| Compound | Space group | Case | Theory | Remark | Result | observed |
|---|---|---|---|---|---|---|
| Cu3Mg2GaO8 | No. 212 | - | DFT-r2SCAN | - | bulk modulus K 175 GPa | - |
| NiGaTe2 | No. 164 | - | r2SCAN+rVV10 | - | net spin moment 0.0 μB/atom | - |
| YMnScAlO6 | P31m | - | DFT-r2SCAN | - | cell volume per atom 11 Å³/atom | - |
| Sc2SnTe5 | No. 8 | non-spin-polarized | r2SCAN+rVV10 | - | density ρ 5.72 g/cm^3; cohesive energy 4.01 eV/atom; DOS(EF) 0.169 per eV per atom | - |
| Ti3Ge | P42/n | no spin | DFT-r2SCAN | - | ΔHf -0.5 eV/atom | - |
| NaNbO3 | No. 227 | - | DFT-r2SCAN | - | bulk modulus K 113 GPa | NaNbO3 (Pbcm): bulk modulus 157.5 GPa (298 K) |
| MgVN2 | No. 166 | double counting: fixed, bands: r2scan, kelvin: 600 | r2SCAN+DMFT at 600 K with a fixed double counting, paramagnetic | - | DMFT gap in the paramagnetic phase 0.0 eV; DMFT mass enhancement 1.38; Sommerfeld coefficient γ per formula unit from DMFT 8.5 mJ/(mol K²); max. long-lived local moment mz (DMFT, PM phase) 0.32 Bohr magnetons; largest unscreened (instantaneous) local moment along one axis within DMFT 1.67 Bohr magnetons | - |
| monoclinic Ga2S3 | No. 9 | - | DFT-r2SCAN | - | net spin moment 0.0 μB/atom | - |
| P3N5 | No. 14 | - | DFT-PBEsol | - | density ρ 2.97 g/cm^3; formation energy with respect to competing phases 26 meV per atom | P3N5 (phase not stated): density 2.77 g/cm³ (crystal or theoretical maximum density) |
| TiTa3O6 | No. 148 | - | r2SCAN+U+rVV10 | - | ΔHf -2.8 eV/atom | - |
| AuSnF3 | No. 139 | - | r2SCAN+rVV10 | - | ΔHf -1.8 eV/atom | - |
| ZnVN2 | No. 33 | - | DFT-r2SCAN | - | calculated band gap 0.0 eV | - |
| Ba2AuSb(321) slab | No. 225 | - | r2SCAN+rVV10 | - | surface energy per unit area 0.7 J/m^2 | - |
| BaCu2S2 | No. 139 | - | r2SCAN+rVV10 | - | density ρ 5.81 g/cm^3; formation energy with respect to competing phases 8 meV per atom; cohesive energy 4.46 eV/atom | - |
| NdFeTe3 | C2/m | - | r2SCAN+rVV10 | 4f moments left out | net spin moment 0.0 μB/atom | - |
| V4PdGa3 | No. 115 | double counting: fixed, bands: pbesol, kelvin: 600 | PBEsol+DMFT at 600 K with a fixed double counting, paramagnetic | - | DMFT gap in the paramagnetic phase 0.0 eV; DMFT mass enhancement 1.38; Sommerfeld coefficient γ per formula unit from DMFT 27.1 mJ/(mol K²); max. long-lived local moment mz (DMFT, PM phase) 0.36 Bohr magnetons; largest unscreened (instantaneous) local moment along one axis within DMFT 1.91 Bohr magnetons | - |
| Li3YMn2Zr2N6 | No. 8 | - | DFT-HSE06 | - | HSE06 mean altermagnetic band splitting 0.078 eV | - |
| Sc2HfO5 | C2/c | no spin | DFT-r2SCAN | - | ΔHf -3.8 eV/atom | - |
| SnPO3Cl3 | No. 12 | - | DFT-r2SCAN | - | cell volume per atom 22 Å³/atom | - |
| LiSr6Ca4Cr6O26 | P-3 | double counting: following, bands: r2scan, kelvin: 600 | r2SCAN+DMFT at 600 K | - | magnetic-ion character at the poorer band edge in DMFT, set to 0 if gapless or if a wide band determines the gap 0.00 % | - |
| Mo2CoNiPt3 | No. 12 | - | DFT-r2SCAN | - | cell volume per atom 14 Å³/atom | - |
| AuBe5-type ZrCu5 | - | - | the RPA on formation and cohesion (on r2SCAN's orbitals) | - | E_coh (RPA) 3.83 eV/atom | - |
| Gd3TiO6 | No. 148 | - | r2SCAN+U | - | cell volume per atom 14 Å³/atom | - |
| NiPt | Pmma | - | DFT-r2SCAN | - | ΔHf -0.1 eV/atom | NiPt (P4/mmm): formation enthalpy -19 kJ/mol (298 K, calorimetry) |
| Mg3NiSb | P63/m | - | r2SCAN+rVV10 | the magnetic order is undecided | net spin moment 0.0 μB/atom | - |
| SnCN2 | Pnma | no spin | DFT-r2SCAN | - | cell volume per atom 16 Å³/atom | - |
| AlO(NO3) | No. 62 | (001) surface plane | DFT-r2SCAN | - | surface energy per unit area 0.3 J/m^2 | - |
| V8WGe(210) slab | No. 88 | - | DFT-r2SCAN | - | work function 4.7 eV | - |
| Ba2CoO4 | P21/c | - | r2SCAN+U | - | bulk modulus K 65 GPa | - |
| SrNiC | No. 139 | - | DFT-r2SCAN | - | density ρ 4.64 g/cm^3; formation energy with respect to competing phases 243 meV per atom; cohesive energy 4.60 eV/atom | - |
| ScTaO3S | No. 12 | - | r2SCAN+rVV10 | - | calculated direct band gap 2.39 eV | - |
| Ni2B | No. 70 | - | DFT-r2SCAN | - | net spin moment 0.0 μB/atom | - |